DFT results

crystal	symmetry	case	experiment	method	remark	result
CaCdOS	P6_3mc	-	-	SG4	-	bulk modulus K 70 GPa
Heusler Au2HfIn	-	-	-	DFT-PBEsol	-	resistivity ρ at 300 K 19.2 μΩ-cm
Al2InN4Y	I-4	-	-	TASK	doubtful	hole effective mass mh* harmonically averaged over directions 1.347 m_0
Au2BGaS4	I-4	-	-	HISS	-	computed Eg 2.10 eV
kesterite Ag2GeSe4Zn	-	-	-	r2SCAN+rVV10	doubtful: it includes the strain energy of another functional's geometry	E_f -0.37 eV atom⁻¹
BrI2	C2	-	-	MACE-MPA-0+D3(BJ) (machine-learned potential)	without LO-TO splitting	ω_max(Γ) 176 cm⁻¹
CuLaS2	P3m1	at 2 GPa	CuLaS2 (P21/c) at ambient pressure: volume 20.86 Å³/atom (diffraction)	r2SCAN+D3(BJ)	-	cell volume per atom 21.7 A^3/atom
GaSc2Zn	P4/mmm	-	-	DFT-PBEsol	-	C13 71.61 GPa; C33 113.5 GPa; C44 81.77 GPa; directionally averaged bare plasma frequency 3.730 eV; basal-plane Drude plasma energy ħω_p 3.713 eV; Drude plasma energy ħω_p along the c axis 3.763 eV
MnPbRb2S4	I-42m	-	-	r2SCAN+rVV10	not the ground state	largest atomic spin magnetic moment 4.423 μB
Cd3Mg2S3Se2	Cm	-	-	WC	-	hole effective mass mh* harmonically averaged over directions 0.388 m_0
As4Be2SiSn	I-4	-1.6% biaxial strain in the (110) plane	-	DFT-r2SCAN	-	energy difference ΔE with respect to the unstrained lattice 5.784 meV/atom; average in-plane stress (tensile positive) -2.883 GPa
Ta5W	Cmmm	-	-	DFT-r2SCAN	-	cell volume per atom 17.6 A^3/atom
HfO2	Pca21	+2.4% shear strain between [100] and [010]	unstrained HfO2 (monoclinic, P21/c): highest zone-centre phonon 774 cm⁻¹ (highest Raman-active mode, Raman spectroscopy)	DFT-PBEsol	without LO-TO splitting	ω_max(Γ) 727 cm⁻¹
Cd4ZnSTe4	R3m	-	-	DFT-PBEsol	doubtful: the gap is so narrow that the bands may be inverted	electron effective mass m* 0.06 m_0
ordered AlSb0.5As0.5	P4/mmm	+2.4% uniaxial strain along [110]	-	TM	-	cell volume per atom 20.7 A^3/atom
delafossite AgInO2	R-3m	+1.6% biaxial strain in the (11-20) plane	unstrained AgInO2 (3-layer polytype, R-3m): smallest direct gap 3.0 eV (powder, diffuse reflectance)	DFT-HSE06	-	computed smallest valence-to-conduction band gap at the same k-point 2.405 eV